Within Boltzmann equation in r2SCAN, TbBiO3 [R3c] is found to have a ratio of coherence conductivity κ_c to total lattice thermal conductivity κ_L at 300 K (BTE with the r2SCAN functional) of 10.60 %, a κ_ph anisotropy (most conductive over least conductive direction) at T = 300 K in r2SCAN of 1.09, a smallest principal value of the lattice thermal conductivity tensor at 300 K calculated with the r²SCAN functional of 3.20 W/mK, an average frequency-normalised phonon broadening at 300 K at the r2SCAN level of 4.0 % and a κ_l,avg (300 K, phonon BTE, r2SCAN) of 3.40 W/mK.
BiReO4 [Cmcm] was studied in r²SCAN, where its cell volume per atom equals 13 Å^3/atom. Experimentally, BiReO4 (Cmcm) has a volume of 13.20 Å³/atom (diffraction).
Within r²SCAN, tetragonal Y2Ge2O7 is found to have a theoretical direct gap E_g^dir of 4.69 eV.
RuTeSe [P213] was studied in strained cells' levels (r2SCAN, without spin-orbit coupling), where its DP constant for holes equals 0.5 eV.
Cu3VTe2Se2 [Cmm2] was studied in Boltzmann equation in r2SCAN+rVV10, where its ratio of coherence conductivity κ_c to total lattice thermal conductivity κ_L at 300 K (BTE with the r2SCAN functional) equals 0.70 %, its ratio of κ_L in the most conductive direction to that in the least conductive at 300 K (Boltzmann transport, r²SCAN) equals 1.12, its lattice thermal conductivity along the least conductive direction at 300 K (BTE, r2SCAN) equals 6.43 W/mK, its mean relative phonon linewidth at 300 K (dispersion-corrected r2SCAN) equals 1.0 % and its mean phonon thermal conductivity κ_ph at 300 K calculated using r2SCAN with van der Waals corrections equals 6.75 W/mK.
Within r²SCAN, SrIr2P2 [P3_221] is found to have a shear modulus μ of 59 GPa and a modulus of elasticity of 155 GPa.
HoScOs (001) [Pnma] was studied in r²SCAN, where its surface formation energy equals 1.4 J/m2.
OsAl3 [P4_2/mnm] was studied in DD-r2SCANH with spin-orbit coupling, where its DD-r2SCANH minimum direct gap minus fundamental gap equals 0.56 eV.
Within r²SCAN, the (10-14) surface of Mn4Co5Ga [R-3m] is found to have a surface formation energy of 2.5 J/m2.
Within r2SCAN+rVV10, CuIn2PSe2 [I-4m2] is found to have a κ_ph,a (300 K, r2SCAN BTE) of 10.35 W/mK, a lattice thermal conductivity along the b axis at 300 K (BTE, r2SCAN) of 10.35 W/mK, a c-axis lattice thermal conductivity at 300 K from the Boltzmann transport equation with r2SCAN of 7.69 W/mK, a cutoff MFP giving half of the total lattice thermal conductivity at 300 K by the BTE with the r2SCAN meta-GGA of 292.0 nm, a direction-averaged phonon thermal conductivity of the isotopically pure crystal at 300 K from the Boltzmann transport equation with r2SCAN of 9.52 W/mK and a τ_4ph⁻¹/τ_tot⁻¹ for heat-carrying modes (r2SCAN-BTE, T = 300 K) of 23.9 %.
Within HSE06, KYSiS4 [P2_1] is found to have a theoretical direct gap E_g^dir of 3.92 eV and a theoretical E_g (with SOC) of 3.87 eV.
Na2BaGeTe4 [I-42m] was studied in HSE06, where its ΔH_f equals -1.0 eV atom⁻¹.
Within HSE06, AlGeSe3 [R-3] is found to have a theoretical bandgap energy of 2.1 eV.
FeCo3 [Fm-3m] was studied in r2SCAN, quasi-harmonic to first order, where its average linear CTE at 300 K (r2SCAN) equals 8.67 10⁻⁶/K, its r2SCAN average linear TEC in the range 300–1000 K equals 9.4 10⁻⁶/K, its mode-averaged Grüneisen parameter at 300 K calculated with the r²SCAN functional equals 1.48 and its thermal pressure coefficient αK_T at 300 K calculated with r²SCAN equals 5.15 MPa/K.
Within r2SCAN+rVV10, TlGaSe2 [I4/mcm] is found to have a theoretical bandgap energy of 0.7 eV. In experiments on TlGaSe2 (monoclinic, C2/c), the band gap is 1.95 eV (indirect).
Within r²SCAN, Sc8HfN6 [R-3] is found to have a magnetic moment per atom of 0.0 μB/atom.
Within HSE06, Sr2MgH6 [P-3m1] is found to have a theoretical direct gap E_g^dir of 4.16 eV.
ZrAl4C4 [P-3m1] was studied in HSE06, where its full-QHA orientation-averaged linear expansion coefficient α_L at 300 K with the HSE06 hybrid functional equals 6.2 10⁻⁶/K and its fraction of the positive contribution to thermal expansion canceled by modes with negative Grüneisen parameters at 300 K (HSE06) equals 0.00 %.
Within r²SCAN, PtTeO4 [C2/c] is found to have a cell volume per atom of 17 Å^3/atom.
PdAu2Ga3 [Pmc2_1] was studied in r²SCAN, where its ΔH_f equals -0.3 eV atom⁻¹.
Within r²SCAN, AcAsO [P2221] is found to have a magnetic moment per atom of 0.0 μB/atom.
CuHgMn2O6 [C2/m] was studied in HSEsol, where its theoretical direct gap E_g^dir equals 2.73 eV, its theoretical E_g (with SOC) equals 2.40 eV, its ρ equals 5.58 g/cc and its E_hull (compound itself excluded from the hull) equals 24 meV atom⁻¹.
Cu2BeGeTe4 [I-4] (temperature: 300, mass of: Te, mass: 79.0) was studied in Boltzmann equation in r2SCAN, with Te's mass set to 79, where its wave-like tunneling fraction of the lattice thermal conductivity at 300 K from the Boltzmann transport equation in r2SCAN with the mass of one element altered equals 0.75 %, its relative weight of four-phonon processes in the scattering of heat-conducting phonons at 300 K after changing the mass of one atomic species (r2SCAN Boltzmann transport) equals 10.8 %, its phonon mean free path at 50% cumulative lattice thermal conductivity at 300 K (BTE, r2SCAN, one element's mass changed) equals 148.6 nm, its lattice thermal conductivity along the a axis at 300 K from the Boltzmann transport equation in r2SCAN with the atomic mass of one element changed equals 9.71 W/mK, its r2SCAN lattice thermal conductivity κ_lat in the b direction at 300 K from the Boltzmann transport equation with one element's mass altered equals 9.71 W/mK and its r²SCAN Boltzmann transport lattice thermal conductivity κ_lat along c at 300 K with an artificial mass for one element equals 9.74 W/mK.
InSbS3 [P2_1/m] was studied in r2SCAN+rVV10, where its ρ equals 4.60 g/cc, its E_hull (compound itself excluded from the hull) equals 43 meV atom⁻¹ and its E_coh equals 3.45 eV atom⁻¹.